Relaxed structures from a DFT study of Ir on Ce's site in CeO2 (Fm-3m)

They can include metastable forms and reference structures, such as a clean host or a free molecule. Learned potentials proposed many of the starting structures, and made any amorphous part.

A periodic cell (Ce19IrO40, charge +6, atomic moments summing to 2.8 μB), relaxed in r2SCAN with forces of up to 0.33 eV/Å left:
60
Lattice="-2.7188 5.4377 8.1565 8.1565 5.4377 2.7188 -8.1565 5.4377 -2.7188" pbc="T T T"
O -6.574 6.546 -1.394
O -4.234 4.005 -1.289
O -4.013 6.74 -1.295
Ce -2.732 2.727 0.036
Ce 0.035 5.418 0.024
Ce -2.771 7.985 0.053
Ce -5.3 5.392 0.168
O -0.943 1.289 1.031
O -0.011 9.653 1.211
O -6.77 6.759 1.325
O -1.415 9.446 1.343
O 1.471 4.021 1.355
O -4.031 6.729 1.405
O -1.33 6.679 1.44
O 1.392 6.85 1.378
O -4.014 9.462 1.355
O -4.012 4.027 1.467
O -1.307 3.972 1.451
Ce 2.805 5.395 2.715
Ce -5.41 8.137 2.713
Ce 0.086 2.73 2.754
Ce -2.667 5.363 2.821
Ce -2.755 10.832 2.758
Ce -0.007 7.93 2.875
O 1.41 9.411 3.93
O -1.373 12.203 3.943
O 1.409 4.048 4.077
O 1.438 6.696 4.135
O -4.059 6.781 4.052
O 4.22 6.766 4.076
O -6.785 9.455 4.096
O -4.075 9.519 4.089
O -1.356 9.454 4.054
O -4.081 12.174 4.096
O -1.316 6.722 4.229
O -1.288 4.002 4.253
O -9.444 9.831 4.58
Ce 2.752 8.087 5.447
Ce -2.73 8.233 5.377
Ce -0.011 10.836 5.358
Ce -2.675 13.459 5.352
Ce 0.09 5.378 5.487
Ce -5.465 10.846 5.469
O -4.184 6.685 6.673
O 1.35 9.48 6.684
O 1.342 12.193 6.741
O -1.333 12.303 6.729
O 1.319 6.767 6.846
O -4.142 9.473 6.833
O -1.361 9.577 6.772
O -4.038 12.347 6.828
O 4.093 9.431 6.942
O -1.534 6.944 6.965
Ce 2.621 10.866 7.98
Ce 0.086 13.467 8.139
Ir -2.297 5.756 8.229
Ce 0.113 8.217 8.154
O 1.563 9.444 9.454
O 1.364 12.18 9.48
O 4.454 10.788 9.639

A periodic cell (Ce38IrO78, charge -1), relaxed in r2SCAN with forces of up to 0.14 eV/Å left:
117
Lattice="-8.1565 5.4377 8.1565 -8.1565 -8.1565 5.4377 8.1565 5.4377 8.1565" pbc="T T T"
Ir -0.001 0 0
O -1.685 -1.686 1.684
Ce -2.725 -0.042 2.726
O -1.369 1.367 4.042
O 1.355 1.357 3.972
O -4.082 -4.075 4.07
O -4.088 -1.366 4.092
O -4.097 1.362 4.097
O -1.343 -1.347 4.211
Ce -5.428 -5.421 5.391
Ce -5.443 0.03 5.442
Ce -0.005 -0.008 5.431
Ce -2.727 2.715 5.432
Ce 2.734 2.726 5.423
Ce -2.724 -2.72 5.468
O -6.875 -6.868 6.51
O -6.786 -4.093 6.812
O -4.063 -4.064 6.812
O -4.082 -1.35 6.809
O -6.798 -1.329 6.798
O -4.101 1.366 6.812
O -1.373 1.357 6.779
O 1.346 1.365 6.753
O -6.813 1.463 6.807
O -4.11 4.063 6.785
O -1.368 4.078 6.789
O 1.37 4.073 6.798
O 4.111 4.072 6.779
O -1.362 -1.357 6.865
O -6.876 4.363 6.871
Ce -8.154 -5.493 8.103
Ce -0.019 2.725 8.15
Ce -5.43 -2.72 8.167
Ce -8.163 -0.009 8.161
Ce -2.729 0.006 8.175
Ce -5.494 2.778 8.15
Ce 2.719 5.437 8.162
O -7.084 4.151 9.432
O -9.5 -4.107 9.498
O -6.785 -4.09 9.514
O -4.063 -4.074 9.519
O -9.515 -1.418 9.514
O -6.799 -1.351 9.514
O -4.082 -1.359 9.537
O -9.484 1.228 9.5
O -6.776 1.388 9.523
O -4.08 1.376 9.518
O -1.361 1.382 9.501
O 1.372 1.372 9.491
O -4.193 4.083 9.507
O -1.427 4.088 9.517
O 1.285 4.087 9.517
O 3.945 4.103 9.497
O -1.379 -1.348 9.576
Ce -5.5 5.435 10.815
Ce -8.146 -2.736 10.861
Ce -2.659 -2.715 10.935
Ce -10.861 -0.013 10.877
Ce -5.423 0.011 10.87
Ce 0.039 0.01 10.865
Ce -8.198 2.71 10.886
Ce -2.735 2.709 10.881
Ce 2.702 2.734 10.874
Ce -0.013 5.456 10.89
O -9.444 -1.366 12.233
O -6.732 -1.368 12.234
O -3.965 -1.363 12.244
O -4.078 1.344 12.233
O -1.383 1.332 12.228
O -6.78 4.068 12.175
O -4.076 4.08 12.213
O -1.36 4.071 12.237
O 1.356 4.138 12.236
O -4.096 6.794 12.232
O -1.374 6.81 12.237
O -12.104 -1.383 12.254
O -1.074 -1.431 12.319
O -9.53 1.348 12.26
O -6.797 1.339 12.25
O 1.325 1.492 12.251
O 1.341 6.827 12.252
Ce -10.877 -2.717 13.589
Ce -2.665 -0.058 13.6
Ce -8.14 -0.005 13.601
Ce -5.43 2.714 13.576
Ce 0.005 2.729 13.59
Ce -2.729 5.441 13.584
Ce -0.004 8.213 13.648
O -1.282 -1.643 14.879
O -1.345 1.257 14.944
O -4.058 1.355 14.939
O -6.797 4.078 14.886
O -4.076 4.071 14.942
O -4.096 6.784 14.939
O -1.373 6.813 14.939
O -12.27 -1.352 14.971
O -9.529 -1.353 14.952
O -6.79 -1.357 14.961
O -4.048 -1.343 14.966
O -9.504 1.356 14.998
O -6.786 1.363 14.972
O -1.361 4.049 14.952
O -1.284 9.588 15.241
Ce -10.892 -0.006 16.328
Ce -5.432 0.006 16.319
Ce -8.153 2.728 16.32
Ce -2.715 2.691 16.309
Ce -5.435 5.44 16.283
Ce -2.731 8.141 16.359
O -6.816 4.067 17.539
O -6.79 1.354 17.709
O -4.061 1.359 17.654
O -4.071 4.086 17.659
O -4.076 6.795 17.681
O -9.514 1.363 17.779
Ce -5.433 2.762 19.025
O -6.474 4.406 20.067

A periodic cell (Ce38IrO78, charge +1), relaxed in r2SCAN with forces of up to 0.14 eV/Å left:
117
Lattice="-8.1565 5.4377 8.1565 -8.1565 -8.1565 5.4377 8.1565 5.4377 8.1565" pbc="T T T"
O -1.241 -1.235 1.24
Ce -2.694 0.003 2.694
O -1.364 -1.358 4.036
O -1.363 1.373 4.028
O 1.364 1.374 4.027
O -4.083 -4.078 4.081
O -4.076 -1.355 4.073
O -4.071 1.359 4.073
Ce -5.465 -5.456 5.441
Ce -2.725 -2.721 5.438
Ce -5.433 0.006 5.429
Ce 0 0.004 5.426
Ce -2.728 2.726 5.426
Ce 2.727 2.726 5.427
O -6.918 -6.909 6.677
O -6.793 -4.111 6.799
O -4.079 -4.079 6.797
O -6.803 -1.355 6.796
O -4.078 -1.355 6.796
O -1.353 -1.354 6.796
O -6.792 1.405 6.793
O -4.081 1.37 6.796
O -1.358 1.362 6.769
O 1.357 1.361 6.769
O -4.125 4.081 6.791
O -1.377 4.085 6.8
O 1.375 4.085 6.799
O 4.124 4.082 6.79
O -6.917 4.198 6.914
Ce -8.158 -5.451 8.131
Ce -5.429 -2.713 8.164
Ce -8.157 0.018 8.153
Ce -2.726 0.012 8.155
Ce -5.463 2.747 8.156
Ce 0 2.72 8.152
O -6.913 4.2 9.4
O -9.514 -4.065 9.513
O -6.799 -4.065 9.513
O -4.073 -4.071 9.518
O -4.077 -1.354 9.521
O -9.514 -1.329 9.512
O -6.801 -1.329 9.511
O -9.52 1.415 9.524
O -6.794 1.414 9.525
O -4.082 1.368 9.512
O -1.358 1.364 9.509
O 1.359 1.364 9.508
O -4.123 4.078 9.518
O -1.372 4.085 9.514
O 1.375 4.086 9.513
O 4.125 4.077 9.517
O -1.362 -1.35 9.555
Ce -5.464 5.44 10.85
Ce -8.157 -2.711 10.873
Ce -2.692 -2.713 10.895
Ce -10.882 0.014 10.875
Ce -5.431 0.015 10.875
Ce 0.001 -0.018 10.893
Ce -8.155 2.748 10.857
Ce -2.727 2.714 10.872
Ce 2.728 2.716 10.872
Ce 0.001 5.443 10.88
O -9.532 -1.358 12.234
O -6.78 -1.357 12.235
O -12.281 -1.348 12.233
O -4.03 -1.348 12.23
O -1.362 1.316 12.226
O 1.363 1.318 12.226
O -9.515 1.365 12.241
O -6.798 1.366 12.24
O -4.074 1.36 12.237
O -6.792 4.08 12.196
O -4.082 4.082 12.228
O -1.357 4.056 12.237
O 1.356 4.056 12.236
O -4.085 6.797 12.229
O -1.358 6.794 12.235
O 1.36 6.795 12.235
O -1.24 -1.474 12.35
Ce -10.885 -2.714 13.594
Ce -5.426 -2.713 13.593
Ir 0 -2.714 13.593
Ce -8.156 0.006 13.594
Ce -2.691 -0.018 13.596
Ce -5.431 2.715 13.595
Ce 0 2.715 13.594
Ce -2.724 5.444 13.585
Ce 0 8.174 13.614
O -1.243 -1.468 14.835
O -6.78 -1.356 14.949
O -1.365 6.842 14.95
O -12.281 -1.352 14.958
O -9.532 -1.356 14.95
O -4.033 -1.351 14.958
O -1.362 1.328 14.957
O -9.512 1.366 14.978
O -6.801 1.365 14.979
O -4.075 1.358 14.953
O -6.803 4.083 14.952
O -4.078 4.083 14.951
O -1.352 4.082 14.953
O -4.076 6.807 14.95
O -1.242 9.633 15.066
Ce -10.882 0.003 16.323
Ce -5.43 0.003 16.324
Ce -8.157 2.725 16.324
Ce -2.728 2.724 16.32
Ce -5.43 5.45 16.311
Ce -2.694 8.184 16.309
O -9.518 1.354 17.722
O -6.795 1.355 17.722
O -4.083 1.368 17.676
O -6.793 4.088 17.712
O -4.08 4.084 17.676
O -4.074 6.806 17.669
Ce -5.463 2.725 19.052
O -6.912 3.967 20.504

A periodic cell (Ce38IrO78, charge +3, atomic moments summing to 1.8 μB), relaxed in r2SCAN:
117
Lattice="-8.1565 5.4377 8.1565 -8.1565 -8.1565 5.4377 8.1565 5.4377 8.1565" pbc="T T T"
O -1.628 -1.638 1.623
Ce -2.769 -0.108 2.747
O -1.339 1.345 3.898
O 1.398 1.387 4.037
O -4.091 -4.101 4.118
O -4.091 -1.395 4.087
O -4.079 1.321 4.079
O -1.355 -1.368 4.18
Ce -5.442 -0.022 5.433
Ce 0.009 -0.007 5.423
Ce -2.69 2.698 5.399
Ce -5.381 -5.391 5.48
Ce -2.722 -2.723 5.489
Ce 2.751 2.738 5.464
O -6.69 -6.917 6.681
O -1.349 1.354 6.715
O -6.779 -4.109 6.813
O -4.073 -4.074 6.827
O -6.81 -1.362 6.805
O -4.086 -1.362 6.804
O -1.347 -1.362 6.804
O -4.073 1.349 6.782
O -6.779 1.383 6.793
O 1.366 1.357 6.773
O -4.026 4.043 6.762
O -1.328 4.077 6.791
O 1.424 4.077 6.796
O 4.23 4.077 6.81
O -6.694 4.194 6.932
Ce -2.72 -0.001 8.119
Ce -5.383 2.665 8.128
Ce -0.002 2.733 8.128
Ce -8.104 -5.423 8.171
Ce -5.444 -2.702 8.175
Ce -8.165 0.004 8.176
Ir -7.858 5.438 8.168
Ce -2.731 5.434 8.164
Ce 2.712 5.433 8.163
O -1.356 -1.356 9.428
O -7.152 4.235 9.385
O -9.486 -4.111 9.499
O -6.797 -4.067 9.516
O -4.079 -4.044 9.529
O -9.522 -1.415 9.519
O -6.811 -1.311 9.521
O -4.091 -1.329 9.521
O -9.531 1.228 9.549
O -4.088 1.375 9.489
O -1.389 1.379 9.478
O 1.322 1.362 9.489
O -6.81 1.461 9.535
O -4.222 4.093 9.517
O -1.444 4.086 9.511
O 1.279 4.072 9.518
O 3.946 4.058 9.523
Ce -0.109 0.066 10.809
Ce -8.168 -2.714 10.881
Ce -2.769 -2.614 10.861
Ce -10.903 -0.047 10.895
Ce -5.485 0.028 10.877
Ce 2.671 2.686 10.889
Ce -2.749 2.758 10.873
Ce -0.011 5.426 10.883
Ce -5.382 5.474 10.938
Ce -8.266 2.647 10.957
O -1.623 -1.09 11.989
O -12.376 -1.383 12.25
O -6.876 -1.362 12.249
O -4.209 -1.347 12.241
O 1.346 1.253 12.23
O -4.105 1.381 12.209
O -1.374 1.484 12.217
O 1.346 4.024 12.244
O -6.787 4.075 12.16
O -1.363 4.128 12.246
O 1.358 6.78 12.249
O -9.599 -1.375 12.255
O -9.546 1.336 12.29
O -6.836 1.349 12.274
O -4.066 4.114 12.252
O -4.052 6.816 12.281
O -1.327 6.823 12.267
O 1.006 -1.518 12.388
Ce -2.768 0.032 13.502
Ce -8.158 -0.02 13.637
Ce -5.448 2.727 13.604
Ce -0.008 2.709 13.59
Ce -2.705 5.454 13.623
Ce 0.054 8.133 13.592
O -1.006 -1.772 14.551
O -1.347 1.211 14.942
O -4.079 1.363 14.918
O -9.485 -1.365 14.974
O -6.732 -1.366 14.967
O -3.926 -1.364 14.953
O -12.179 -1.332 15.005
O -6.789 1.357 14.992
O -6.801 4.075 14.962
O -4.077 4.076 14.962
O -1.357 4.076 14.96
O -4.082 6.787 15.003
O -1.348 6.94 14.982
O -9.507 1.359 15.055
O -1.011 9.936 15.393
Ce -5.404 -0.024 16.3
Ce -8.147 2.719 16.343
Ce -2.704 2.697 16.299
Ce -5.449 5.424 16.317
Ce -10.847 0.014 16.368
Ce -2.773 8.116 16.421
O -4.051 1.336 17.644
O -6.757 1.325 17.726
O -4.069 4.037 17.671
O -4.106 6.768 17.714
O -6.787 4.074 17.767
O -9.495 1.369 17.875
Ce -5.383 2.674 18.987

A periodic cell (Ce38IrO78, charge -3), relaxed in r2SCAN:
117
Lattice="-8.1565 5.4377 8.1565 -8.1565 -8.1565 5.4377 8.1565 5.4377 8.1565" pbc="T T T"
O -1.491 -1.492 1.505
Ce -2.68 -0.001 2.698
O -4.072 -4.074 4.089
O -4.077 -1.363 4.084
O -1.349 -1.354 4.138
O -1.351 1.343 4.146
O 1.351 1.342 4.146
O -4.079 1.368 4.083
Ce -2.713 -2.715 5.435
Ce -5.43 0.009 5.442
Ce -2.717 2.711 5.441
Ce 2.717 2.711 5.441
Ce -5.451 -5.451 5.483
Ce 0 -0.006 5.461
O -4.078 -4.077 6.814
O -6.805 -4.025 6.791
O -4.08 -1.361 6.796
O -1.365 -1.364 6.821
O -6.793 -1.344 6.798
O -6.796 1.351 6.787
O -4.073 1.351 6.803
O -1.361 1.363 6.833
O 1.361 1.363 6.834
O -6.75 4.036 6.81
O -4.059 4.077 6.794
O -1.351 4.075 6.798
O 1.35 4.075 6.797
O 4.058 4.077 6.796
O -6.663 -6.666 6.95
Ce -8.156 -5.482 8.137
Ce -5.448 -2.723 8.157
Ce -8.156 0 8.152
Ce -2.724 0.002 8.163
Ce -5.451 2.735 8.203
Ce 0 2.721 8.17
Ce -2.714 5.437 8.154
Ce 2.714 5.437 8.154
O -9.521 -4.089 9.519
O -6.793 -4.09 9.52
O -4.089 -4.079 9.514
O -9.512 -1.387 9.518
O -6.801 -1.388 9.517
O -4.094 -1.354 9.51
O -1.38 -1.337 9.492
O -9.509 1.302 9.503
O -6.804 1.302 9.504
O -4.079 1.36 9.54
O -1.365 1.375 9.525
O 1.365 1.375 9.525
O -4.024 4.085 9.508
O -1.344 4.083 9.521
O 1.344 4.084 9.522
O 4.025 4.086 9.508
O -6.665 3.944 9.661
Ce -8.157 2.757 10.85
Ce -8.156 -2.733 10.865
Ce -2.735 -2.719 10.866
Ce -10.872 0 10.885
Ce -5.441 0 10.885
Ce 0 0.014 10.873
Ce -2.722 2.723 10.89
Ce 2.723 2.723 10.891
Ce -5.476 5.436 10.854
Ce 0 5.441 10.87
O -12.215 -1.361 12.229
O -9.506 -1.359 12.229
O -6.807 -1.359 12.23
O -4.098 -1.361 12.229
O -9.522 1.358 12.232
O -6.791 1.358 12.231
O -4.085 1.364 12.246
O -1.358 1.38 12.238
O 1.359 1.38 12.239
O -4.079 4.074 12.239
O -1.362 4.09 12.237
O 1.363 4.09 12.236
O -4.078 6.806 12.241
O -1.363 6.79 12.224
O 1.364 6.79 12.224
O -1.406 -1.314 12.255
O -6.807 4.083 12.295
Ce -8.156 0.011 13.588
Ce -2.706 -0.013 13.639
Ce -5.443 2.723 13.592
Ce 0 2.725 13.594
Ce -2.726 5.447 13.598
Ce 0 8.147 13.584
O -12.18 -1.369 14.942
O -9.499 -1.354 14.948
O -6.813 -1.355 14.948
O -4.132 -1.368 14.942
O -9.514 1.36 14.939
O -6.799 1.36 14.939
O -1.351 1.413 14.948
O -1.36 6.789 14.945
O -4.078 1.361 14.97
O -6.791 4.074 14.977
O -4.076 4.077 14.952
O -1.363 4.094 14.953
O -4.083 6.789 14.959
O -1.406 9.473 14.966
O -1.494 -1.227 15.106
Ce -10.877 -0.004 16.308
Ce -5.436 -0.004 16.308
Ce -8.157 2.721 16.345
Ce -2.709 2.715 16.313
Ce -5.433 5.44 16.32
Ce -2.705 8.172 16.359
O -9.535 1.344 17.633
O -6.779 1.344 17.632
O -6.778 4.101 17.648
O -4.068 1.359 17.671
O -4.063 4.084 17.665
O -4.078 6.798 17.697
Ce -5.422 2.719 19.021
Ir -8.156 2.72 20.424
O -6.75 4.124 20.411

A periodic cell (Ce38IrO78, charge -2, atomic moments summing to 0.9 μB), relaxed in r2SCAN:
117
Lattice="-8.1565 5.4377 8.1565 -8.1565 -8.1565 5.4377 8.1565 5.4377 8.1565" pbc="T T T"
O -1.496 -1.494 1.516
Ce -2.681 0 2.706
O -4.073 -4.073 4.099
O -4.078 -1.361 4.088
O -1.35 -1.353 4.149
O -4.083 1.372 4.088
O -1.353 1.344 4.153
O 1.351 1.343 4.152
Ce -2.713 -2.714 5.441
Ce -5.428 0.008 5.446
Ce -2.717 2.708 5.444
Ce 2.714 2.709 5.444
Ce -5.446 -5.445 5.499
Ce -0.002 -0.005 5.467
O -4.08 -4.079 6.821
O -6.805 -4.019 6.789
O -4.081 -1.36 6.799
O -1.365 -1.366 6.838
O -6.795 -1.334 6.8
O -6.798 1.372 6.784
O -4.075 1.351 6.813
O -1.364 1.363 6.837
O 1.361 1.363 6.838
O -6.779 4.063 6.842
O -4.08 4.079 6.791
O -1.358 4.076 6.799
O 1.354 4.076 6.799
O 4.077 4.079 6.792
O -6.661 -6.66 6.959
Ce -8.158 -5.481 8.146
Ce -5.456 -2.719 8.158
Ce -8.157 0.004 8.158
Ce -2.726 0.004 8.164
Ce -5.448 2.73 8.22
Ce -0.001 2.727 8.166
Ce -2.718 5.436 8.158
Ce 2.715 5.436 8.158
O -9.523 -4.089 9.52
O -6.793 -4.089 9.521
O -4.088 -4.072 9.517
O -9.513 -1.384 9.521
O -6.802 -1.385 9.521
O -4.093 -1.358 9.514
O -1.38 -1.34 9.518
O -9.513 1.303 9.508
O -6.803 1.303 9.508
O -4.079 1.359 9.547
O -1.361 1.372 9.528
O 1.358 1.372 9.527
O -4.026 4.083 9.51
O -1.347 4.081 9.522
O 1.344 4.081 9.523
O 4.023 4.082 9.51
O -6.664 3.943 9.672
Ce -2.762 -2.72 10.849
Ce -8.158 -2.732 10.866
Ce -10.871 0.002 10.894
Ce -5.445 0.002 10.893
Ce -0.001 0.04 10.855
Ce -2.725 2.723 10.897
Ce 2.724 2.723 10.897
Ce -8.158 2.758 10.862
Ce -5.478 5.437 10.864
Ce -0.001 5.431 10.866
O -12.235 -1.364 12.226
O -9.513 -1.359 12.234
O -6.803 -1.359 12.235
O -4.081 -1.364 12.226
O -9.523 1.358 12.241
O -6.792 1.357 12.24
O -1.357 1.361 12.233
O 1.355 1.361 12.234
O -4.08 4.076 12.243
O -1.364 4.082 12.239
O 1.363 4.081 12.239
O -4.075 6.81 12.245
O -1.358 6.787 12.226
O 1.356 6.787 12.227
O -1.383 -1.338 12.286
O -4.086 1.365 12.256
O -6.808 4.084 12.306
Ce -8.158 0.009 13.595
Ce -5.446 2.724 13.598
Ce -0.001 2.726 13.596
Ce -2.731 5.446 13.602
Ce -0.001 8.119 13.566
Ce -2.713 -0.006 13.656
O -12.18 -1.367 14.944
O -4.136 -1.367 14.944
O -1.353 1.42 14.946
O -1.359 6.81 14.941
O -9.502 -1.357 14.952
O -6.814 -1.358 14.951
O -9.514 1.359 14.956
O -6.802 1.36 14.956
O -4.078 1.359 14.976
O -6.794 4.072 14.993
O -4.077 4.079 14.956
O -1.363 4.103 14.956
O -4.084 6.788 14.968
O -1.381 9.499 14.998
O -1.499 -1.221 15.115
Ce -10.878 -0.007 16.309
Ce -5.437 -0.007 16.308
Ce -8.158 2.72 16.346
Ce -2.703 2.719 16.314
Ce -5.433 5.442 16.32
Ce -2.711 8.167 16.376
O -9.534 1.342 17.66
O -6.782 1.342 17.659
O -4.072 1.366 17.674
O -6.779 4.098 17.674
O -4.065 4.08 17.669
O -4.08 6.797 17.704
Ce -5.397 2.718 19.004
O -6.777 4.098 20.442
Ir -8.159 2.722 20.52

A periodic cell (Ce38IrO78, atomic moments summing to 1 μB), relaxed in r2SCAN:
117
Lattice="-8.1565 5.4377 8.1565 -8.1565 -8.1565 5.4377 8.1565 5.4377 8.1565" pbc="T T T"
O -1.587 -1.589 1.59
Ce -2.723 -0.048 2.729
O -1.369 1.365 4.03
O 1.359 1.359 3.977
O -4.088 -4.085 4.076
O -4.082 -1.371 4.089
O -4.095 1.356 4.095
O -1.345 -1.354 4.183
Ir -8.152 -8.153 5.434
Ce -5.433 -5.43 5.396
Ce -5.439 0.016 5.438
Ce -0.006 -0.007 5.431
Ce -2.726 2.713 5.431
Ce 2.732 2.725 5.425
Ce -2.723 -2.721 5.465
O -6.891 -6.885 6.539
O -6.788 -4.104 6.809
O -4.065 -4.069 6.808
O -4.082 -1.355 6.808
O -6.801 -1.339 6.799
O -6.806 1.449 6.803
O -4.099 1.364 6.809
O -1.369 1.357 6.773
O 1.35 1.36 6.754
O -4.12 4.065 6.786
O -1.371 4.077 6.794
O 1.375 4.073 6.798
O 4.121 4.067 6.783
O -1.357 -1.359 6.859
O -6.889 4.334 6.889
Ce -8.155 -5.479 8.117
Ce -0.01 2.721 8.149
Ce -5.429 -2.721 8.169
Ce -8.159 -0.003 8.165
Ce -2.728 0.007 8.169
Ce -5.483 2.76 8.155
Ce 2.722 5.433 8.16
O -7.066 4.175 9.415
O -9.502 -4.1 9.502
O -6.789 -4.085 9.514
O -4.066 -4.077 9.52
O -9.512 -1.403 9.513
O -4.08 -1.361 9.535
O -6.799 -1.344 9.516
O -9.491 1.262 9.508
O -6.779 1.4 9.53
O -4.078 1.369 9.518
O -1.358 1.376 9.498
O 1.373 1.364 9.493
O -4.188 4.078 9.51
O -1.419 4.083 9.514
O 1.301 4.085 9.515
O 3.98 4.097 9.501
O -1.374 -1.35 9.579
Ce -5.483 5.435 10.828
Ce -8.148 -2.731 10.866
Ce -2.675 -2.717 10.926
Ce -10.863 -0.016 10.877
Ce -5.425 0.011 10.873
Ce 0.039 0.007 10.869
Ce -8.198 2.71 10.885
Ce -2.734 2.707 10.88
Ce 2.705 2.732 10.876
Ce -0.01 5.448 10.887
O -9.461 -1.368 12.238
O -6.741 -1.367 12.239
O -3.974 -1.361 12.243
O -4.079 1.347 12.235
O -1.378 1.319 12.223
O 1.335 1.449 12.244
O -6.782 4.067 12.173
O -4.077 4.078 12.219
O -1.358 4.061 12.237
O 1.354 4.116 12.24
O -4.092 6.793 12.233
O -1.368 6.801 12.238
O -1.101 -1.452 12.333
O -12.144 -1.379 12.25
O -6.8 1.34 12.256
O -9.53 1.352 12.26
O 1.344 6.816 12.252
Ce -10.88 -2.716 13.593
Ce -8.148 -0.004 13.604
Ce -2.675 -0.044 13.597
Ce -5.429 2.71 13.584
Ce 0.002 2.719 13.588
Ce -2.728 5.438 13.584
Ce -0.001 8.195 13.636
O -1.262 -1.628 14.859
O -1.351 1.264 14.95
O -4.059 1.353 14.944
O -6.8 4.076 14.897
O -4.076 4.072 14.945
O -4.093 6.785 14.945
O -1.37 6.822 14.943
O -12.276 -1.351 14.97
O -9.531 -1.357 14.955
O -6.785 -1.36 14.959
O -4.035 -1.347 14.967
O -9.507 1.357 15.001
O -6.788 1.36 14.979
O -1.357 4.055 14.954
O -1.26 9.608 15.224
Ce -10.889 -0.008 16.329
Ce -5.431 0.003 16.322
Ce -8.152 2.724 16.323
Ce -2.719 2.7 16.315
Ce -5.434 5.437 16.289
Ce -2.724 8.146 16.359
O -6.81 4.071 17.576
O -6.788 1.352 17.721
O -4.062 1.359 17.658
O -4.075 4.087 17.664
O -4.069 6.801 17.677
O -9.516 1.358 17.779
Ce -5.434 2.763 19.025
O -6.587 4.289 20.179

A periodic cell (Ce38IrO78, charge +2, atomic moments summing to 0.9 μB), relaxed in r2SCAN:
117
Lattice="-8.1565 5.4377 8.1565 -8.1565 -8.1565 5.4377 8.1565 5.4377 8.1565" pbc="T T T"
O -1.351 -1.347 1.206
Ce -2.701 -0.03 2.706
O -1.359 -1.358 4.025
O -1.363 1.373 3.966
O -4.067 -4.066 4.094
O -4.061 -1.355 4.065
O -4.066 1.352 4.055
O 1.351 1.364 4.197
Ce -2.714 -2.718 5.437
Ce -5.423 -0.001 5.422
Ce 0.009 0.01 5.434
Ce -2.705 2.72 5.402
Ce -5.412 -5.409 5.507
Ce 2.731 2.734 5.458
O -9.069 -7.04 6.58
O -1.354 1.365 6.744
O -4.071 -4.069 6.812
O -6.809 -3.943 6.779
O -1.349 -1.356 6.781
O -6.806 -1.293 6.793
O -4.073 -1.346 6.785
O -6.779 1.388 6.773
O -4.075 1.385 6.783
O 1.36 1.362 6.843
O -6.928 4.098 6.825
O -4.118 4.081 6.774
O -1.364 4.087 6.792
O 1.387 4.091 6.798
O 4.144 4.079 6.794
O -6.477 -6.475 7.102
Ce -8.163 0.024 8.146
Ce -2.72 0.023 8.134
Ce -5.439 2.744 8.115
Ce -8.075 -5.401 8.173
Ce -5.438 -2.675 8.15
Ce 0.002 2.719 8.153
O -7.043 4.522 9.306
O -9.497 -4.055 9.519
O -6.779 -4.039 9.518
O -4.07 -4.045 9.516
O -9.521 -1.342 9.508
O -6.807 -1.276 9.508
O -4.087 -1.328 9.505
O -1.371 -1.347 9.51
O 1.34 1.349 9.532
O -9.538 1.37 9.529
O -4.091 1.376 9.491
O -1.367 1.361 9.503
O -6.808 1.529 9.504
O -4.188 4.076 9.514
O -1.402 4.084 9.508
O 1.352 4.077 9.506
O 4.077 4.059 9.523
Ce -2.755 -2.685 10.834
Ce -8.161 -2.695 10.874
Ce -10.891 -0.007 10.882
Ce -5.447 0.038 10.869
Ce -0.03 -0.001 10.884
Ce -8.186 2.739 10.871
Ce -2.741 2.732 10.857
Ce 2.708 2.699 10.883
Ce 0.012 5.424 10.858
Ce -5.415 5.523 10.893
O -9.553 -1.351 12.232
O -6.804 -1.353 12.227
O -12.335 -1.349 12.221
O -4.085 -1.33 12.21
O -1.373 1.312 12.213
O 1.361 1.257 12.225
O -9.505 1.375 12.238
O -6.798 1.37 12.224
O -4.073 1.372 12.223
O 1.367 4.033 12.231
O -6.791 4.079 12.153
O -4.065 4.103 12.239
O -1.354 4.054 12.228
O -4.068 6.828 12.243
O -1.344 6.776 12.223
O 1.371 6.78 12.213
O -1.355 -1.489 12.26
Ce -10.872 -2.713 13.59
Ce -5.42 -2.718 13.583
Ce -8.138 0.007 13.593
Ce -2.705 0.003 13.555
Ce -5.433 2.728 13.585
Ce 0.001 2.722 13.59
Ce -2.717 5.431 13.592
Ce 0.034 8.12 13.553
O -12.096 -1.37 14.94
O -9.432 -1.357 14.944
O -6.699 -1.362 14.936
O -3.907 -1.364 14.934
O -1.371 1.262 14.948
O -4.075 1.353 14.926
O -1.364 6.848 14.944
O -9.502 1.369 14.978
O -6.793 1.367 14.959
O -6.799 4.079 14.97
O -4.079 4.075 14.953
O -1.355 4.07 14.951
O -4.084 6.788 14.968
O -1.222 9.645 15.032
Ir -0.121 10.758 16.177
Ce -10.847 0.008 16.318
Ce -5.403 0.001 16.296
Ce -8.154 2.715 16.318
Ce -2.718 2.716 16.309
Ce -5.444 5.434 16.326
Ce -2.749 8.124 16.333
O -6.769 1.341 17.675
O -9.508 1.35 17.724
O -4.069 1.356 17.664
O -4.088 4.058 17.671
O -4.093 6.783 17.681
O -6.806 4.069 17.801
Ce -5.441 2.696 19.043
O -7.027 3.858 20.765
